PBEsol predicts that barium oxide (BaO) (P6_3/mmc) (remark: without LO-TO splitting) has a maximum zone-center phonon frequency (no LO-TO splitting) of 253 cm⁻¹. Experiment gives BaO (Fm-3m) a highest zone-centre phonon of 146 cm⁻¹ (infrared TO mode).